Simulation summary

With HSE06@PBE, we obtain for GaAlO3 (R32) (+3.6% uniaxial strain along [0001]) a calculated smallest direct gap of 5.258 eV. In the lab, GaAlO3 (alloy, R-3c) shows a band gap of 6.45 eV (film, XPS energy-loss onset).
With MACE-MPA-0 (machine-learned potential), we obtain for In2GaAs3 (Cm) a volume of 28 Å³/atom.
With PBEsol, we obtain for Pb3F5I (Cmc21) a hole mass (harmonic mean over directions) of 1.548 m_e.
With PBE+D3(BJ), we obtain for rhombohedral RbAgBrI (R3m, rhombohedral) a hole mass (harmonic mean over directions) of 0.862 m_e.
With PBEsol, we obtain for Sr2SeSO2 (Cc) (+2% biaxial strain in the (001) plane) a longest distance from S to its first shell of neighbours of 1.711 Å and a strain normal to the (001) plane of -1.736 %.
Calculations on GePtF6 (R-3m) with PBEsol yield a density of 4.789 g/cm³, a mean distance to the nearest neighbour of 1.995 Å and a lattice constant c of 6.079 Å.
Calculations on NiAs-type CoS (on the lattice of CrS) with LDA yield a density of states within about 0.2 eV of the Fermi level of 0.705 states/eV per atom and a mean Fermi velocity of 2.816 10⁵ m/s.
With LDA, we obtain for monoclinic Ti$_3$VO$_8$ (Cm, monoclinic) (-1% biaxial strain in the (001) plane) a largest spin moment on one atom of 0.956 μB.
Calculations on hexagonal Pd$_6$Ge$_2$Si (P-6, hexagonal) (-1.2% biaxial strain in the (0001) plane) with PET-MAD-S 1.6 (machine-learned potential) yield an energy relative to the unstrained cell of 1.239 meV/atom and a mean in-plane stress, positive in tension of -1.161 GPa.
With PBEsol, we obtain for tetragonal Ca$_2$WTeO$_8$ (I-4, tetragonal) (-3% biaxial strain in the (100) plane, other dimensions held) an energy relative to the unstrained cell of 15.55 meV/atom and a mean in-plane stress, positive in tension of -6.430 GPa.
Calculations on tetragonal Ba$_2$TiTaO$_6$ (P4/mmm, tetragonal) (+2.25% shear strain between [100] and [001]) with PBE yield a mean distance to the nearest neighbour of 2.178 Å, a shortest distance from Ta to its first shell of neighbours of 2.015 Å and a longest distance from Ta to its first shell of neighbours of 2.037 Å.
Calculations on cubic YLi$_3$ (Fm-3m, cubic) with PBEsol yield a volume of 23 Å³/atom.